| formula | symmetry | functional | result | measured |
|---|---|---|---|---|
| Rb2PuCl5 | #62 | r2SCAN+rVV10 | volume 29 Å³ per atom | volume = 29.81 Å³/atom (diffraction) |
| rhombohedral Sb2Te3 | #166 | vdW-DF3-opt2 | formation energy -0.1 eV per atom | formation enthalpy = -56.5 kJ/mol (rhombohedral, 298 K) |
| Li2PdTe | Fm-3m | r2SCAN+rVV10 | volume 16 Å³ per atom | - |
| SrGeO4H2 | #122 | r2SCAN | density 4.16 g/cm³; energy above competing phases 7 meV/atom; cohesive energy 4.68 eV/atom | - |
| Fe2VS4 | #7 | r2SCAN+rVV10 | density 4.19 g/cm³; energy above competing phases 57 meV/atom; cohesive energy 4.62 eV/atom | - |
| MgCdO2 | #123 | HSE06 | calculated least direct gap 3.67 eV | - |
| Rb3LiBe4As4 | #8 | HSE06 | calculated band gap 2.3 eV | - |
| KAuF4 | #140 | r2SCAN | calculated band gap 2.9 eV | - |
| CaMg2AlN3 | P63/mmc | r2SCAN | volume 12 Å³ per atom | - |
| LuAgSe2 | #19 | r2SCAN | density 7.65 g/cm³; energy above competing phases 6 meV/atom; cohesive energy 4.42 eV/atom | density = 7.64 g/cm³ (orthorhombic, AgErSe2 type, X-ray density) |
| BaInS2Br | #20 | HSE06 | calculated band gap 3.1 eV | - |
| TaWCN | #25 | r2SCAN | density 15.31 g/cm³; energy above competing phases 30 meV/atom; cohesive energy 7.82 eV/atom; states at Fermi level 0.12 per eV per atom | - |